Simulation summary

Formula & Symmetry & Case & Theory & Remark & Result & experiment \\
\hline
monoclinic Mg2CdSe3 & Cc, no. 9 & - & a fit to the RPA's screening (on r2SCAN's bands) & - & range-separation parameter μ 1.15 Å⁻¹ & - \\
orthorhombic CrOF & Pmmn, no. 59 & - & r2SCAN+rVV10 & - & V/N 10.7 Å³ per atom & - \\
tetragonal Sc4CoRu3 & I4/mmm, no. 139 & (100)-oriented surface & the study of a molecule's splitting in DFT (r2SCAN, on a path from the gas that only a learned potential relaxed) & on (100) & E_a(H2O(g) dissociative adsorption, r2SCAN) 0.00 eV & - \\
tetragonal RbDySe4 & P4/nbm, no. 125 & - & hybrid DFT (HSE06) & 4f levels left out & theoretical minimum direct energy gap 2.09 eV & - \\
Zr2GaC & P63/mmc & dilute Cu solute & DFT (r2SCAN) & - & ΔH_sol(Cu) 0.77 eV; heat of solution of copper at its solubility limit 0.85 eV; volume change per Cu solute atom -0.5 Å^3; solution enthalpy difference (at saturation minus from the element) 0.09 eV & - \\
rhombohedral Y6MoO12 & R-3, no. 148 & Ti_Mo defect & r2SCAN, against HSE06's band edges & - & position of the defect's donor level below E_CBM 2.72 eV; acceptor charge transition level referenced to the VBM 1.24 eV; deepest defect level measured from the nearest band edge 1.24 eV & - \\
tetragonal LiMg2InTe4 & I-42m, no. 121 & (110)-oriented surface & DFT (r2SCAN) & - & γ_surf 0.36 J/m² & - \\
monoclinic In6Se7 & P21/m, no. 11 & - & hybrid DFT (HSE06) & - & theoretical minimum direct energy gap 0.31 eV; theoretical E_g^SOC 0.30 eV & smallest direct gap = 0.77 eV (300 K, microthermoreflectance), band gap = 0.34 eV (monoclinic, In6Te7 type, indirect) \\